1. Pr4Ga2O9 (space group P2_1/c): r2SCAN volume 16.0 Å³/atom [experiment: volume 15.62 Å³/atom (295 K, diffraction)]
2. Fr2ReBr6 (space group Fm-3m): r2SCAN+rVV10 energy above hull 0.0 meV/atom, density 5.92 g/cm³, formation energy with spin-orbit coupling -1.238 eV/atom